First-principles data

Ti₅Pt₅Ge₃Si₂ (R3m, No. 160)
functional: PBEsol
hole mass (harmonic mean over directions): 0.698 m_e

InAlZnO4 (R3m), +2% biaxial strain in the (0001) plane, other dimensions held
functional: PBE
mean distance to the nearest neighbour: 1.989 Å
shortest distance from Al to its first shell of neighbours: 1.899 Å
longest distance from Al to its first shell of neighbours: 1.940 Å

PbZrO₃ (Amm2, No. 38), [010] axis strained uniaxially by -2%
functional: r2SCAN
lattice constant a: 4.160 Å
lattice constant b: 5.778 Å
lattice constant c: 6.071 Å
density: 7.885 g/cm³
mean distance to the nearest neighbour: 2.100 Å
shortest distance from Pb to its first shell of neighbours: 2.365 Å
experiment: PbZrO3 (Amm2): a = 4.134, b = 5.89, c = 5.897 Å (diffraction, on the paper's own axes); unstrained PbZrO3 (Pbam): density 8.3 g/cm³

Hf3SnO8 (C222), on the lattice of Hf3TiO8
functional: LAK
remark: doubtful
hole mass (harmonic mean over directions): 2.600 m_e

GaAlN₂ (P3m1, No. 156)
functional: LDA
remark: doubtful: it includes the strain energy of another functional's geometry
formation energy: -1.27 eV/atom

CrVS4 (P-6m2), +4.5% shear strain between [11-20] and [0001]
functional: vdW-DF-C09
net magnetic moment: 0.06 μB/atom

wurtzite InN, [0001] axis strained by +3%, remaining dimensions unchanged
functional: PET-OMat-S (machine-learned potential)
remark: without LO-TO splitting
highest zone-center phonon frequency: 508 cm-1
experiment: InN (F-43m): highest zone-centre phonon 457 cm⁻¹ (film, Raman scattering)

HfZr₃O₈ (Pmm2, No. 25), (001) plane strained biaxially by -3%
functional: PBEsol
longest distance from O to its first shell of neighbours: 2.634 Å
strain normal to the (001) plane: 1.542 %